[vdW-DF2] Cs2PdTeO6 in P-3m1, (11-20) surface, 9.6 Å film: electron affinity = 4.63 eV
[DFT (PBEsol)] SrTa2O6, (010)-oriented slab, about 8 Å thick (on the ordered crystal's own axes), with Sb for the outermost Ta: electron affinity = 4.06 eV
[DFT (PBEsol)] In2AlAs2Sb (0 1 0) surface in Cm, monoclinic, 6.5 Å film: electron affinity = 4.68 eV
[hybrid DFT (HSE06)] Pb5SSe4 (1 1 0) surface in I4/m, tetragonal, 13.6 Å film: electron affinity = 3.49 eV
[DFT (PBEsol)] Cs2RuO2Cl4 (1 0 0) surface in I4/mmm, tetragonal, 7.2 Å film: electron affinity = 4.91 eV
[TASK] MgTe2 (0 1 0) surface in Pnnm, orthorhombic, 17.6 Å film: electron affinity = 3.50 eV
[HISS] HfZrAs2S2 (1 0 0) surface in Imm2, orthorhombic, 3.6 Å film: electron affinity = 3.87 eV
[vdW-DF3-opt2] AlPSe3 in R3, sheet, 1 layer (remark: doubtful): electron affinity = 4.12 eV
[hybrid DFT (HSE06)] VOF3, v_O^0 in a sheet, 40-atom cell (remark: doubtful): electron affinity = 6.16 eV
[DFT (r2SCAN)] CuNiSbS3 (0 0 1) surface in P212121, orthorhombic, 12.1 Å film: electron affinity = 4.56 eV
[DFT (r2SCAN)] cotunnite HfO2 in Pnma, (010) surface, 9.9 Å film: electron affinity = 3.35 eV [measured: HfO2 (phase not stated): electron affinity = 2.5 eV]
[DFT (PBEsol)] CuHg2InSe4 (0 1 0) surface in Cm, monoclinic, 4.2 Å film: electron affinity = 3.98 eV
[DFT (PBEsol)] KNa2P in Pmmn, (010) surface, 9.6 Å film: electron affinity = 2.22 eV
[vdW-DF] Hf3Ti2S4Se6 in Cm, sheet, 1 layer: electron affinity = 5.32 eV
[hybrid DFT (HSE06)] TlF, (010)-oriented slab, about 9 Å thick: electron affinity = 2.34 eV
[DFT (r2SCAN)] BaZrO3 (11-20) surface in R-3c, rhombohedral, 11.8 Å film: electron affinity = 2.11 eV
[DFT (r2SCAN)] BiSeI (0 1 0) surface in Pnma, orthorhombic, 4.2 Å film: electron affinity = 3.96 eV [measured: BiSeI (Pnma): electron affinity = 4.1 eV (film, UPS ionisation energy minus the measured optical gap)]
[HSEsol] HfSHBr, In_Hf in a sheet, 1 in 9 (remark: doubtful): electron affinity = 6.71 eV
[SG4] Ba2HgSbBi (1 0 0) surface in Cmc21, orthorhombic, 4.9 Å film: electron affinity = 1.58 eV
[TASK] Rb2BaSn2Se4 (1 0 0) surface in C2/m, monoclinic, 8.1 Å film: electron affinity = 2.38 eV
[r²SCAN+D3(BJ)] CsCl-type CsH (1 1 0) surface, 15.8 Å film (remark: doubtful: the cell, or its vacuum, may be too small for this result): electron affinity = 0.38 eV
[DFT (r2SCAN)] Li2CaBr4 (1 1 0) surface in C2/m, monoclinic, 4.0 Å film: electron affinity = 2.29 eV
[r²SCAN+D4] BeHg4Te5 (0 1 0) surface in Cm, monoclinic, 6.7 Å film: electron affinity = 3.97 eV
[DFT (r2SCAN)] BeTlSbCl6 in P3, trigonal, two-dimensional (2D) nanosheet, 2 layers (remark: doubtful): electron affinity = 1.66 eV